According to PET-OMAD-S (machine-learned potential), AgCuHgGeTe4 (I-4) (+1.6% uniaxial strain along [110]) has a volume of 29.9 Å³ per atom.
According to HSE06, Na4MgSi2Se6 (C2) (-1% uniaxial strain along [100]) has a calculated direct band gap of 3.808 eV, a strain energy per atom of 0.539 meV/atom and a uniaxial stress σ (positive in tension) of -0.592 GPa. Experimentally, unstrained Na4MgSi2Se6 (C2) has a band gap of 2.85 eV (UV-vis-NIR diffuse reflectance).
At the HSE06 level, Y2Pt5Si2 (P4/mmm) shows a formation enthalpy of -1.27 eV atom⁻¹.
At the MACE-MPA-0 (machine-learned potential) level, Y2PtZnO6 (R-3) shows a volume of 12.5 Å³ per atom.
According to PBEsol, Cu7Sn3 (C2/m) has an average nearest-neighbor distance at the 12-coordinate Cu site of 2.740 Å.
According to SG4, CdHg4Se2Te3 (I-4m2) has a volume of 32.2 Å³ per atom.
At the HSE06 level, TiNiCu2 (P4/nmm) (remark: without LO-TO splitting) shows a top zone-centre optical mode of 287 1/cm.
According to LDA, VRuCoAl (P4mm) (on the lattice of VRuCoGa) has a near-Fermi-level density of states (DOS, window half-width ≈ 0.2 eV) of 1.078 states/eV per atom, an average Fermi velocity of 1.837 10⁵ m/s and a largest local spin magnetic moment μ_spin of 0.000 μB.
At the MACE-MPA-0 (machine-learned potential) level, BaSr2Ti3O9 (P4/mmm) (+1% biaxial strain in the (100) plane) shows a strain energy per atom of 2.511 meV/atom and a half-trace of the in-plane stress tensor (compression negative) of 3.143 GPa.
At the SevenNet-l3i5 (machine-learned potential) level, Ca2MgAuN (P4/mmm) (on the lattice of Ca2MgZnN) shows a bulk modulus K of 58 GPa.
At the r2SCAN+D3(BJ) level, C10H7F2N3O (P-1) shows a volume of 9.9 Å³ per atom. Experimentally, C10H7F2N3O (P-1) has a volume of 10.66 Å³/atom (294 K, diffraction).
At the PBEsol level, Ba4Hf3Se10 (I4/mmm) shows a formation enthalpy of -1.66 eV atom⁻¹.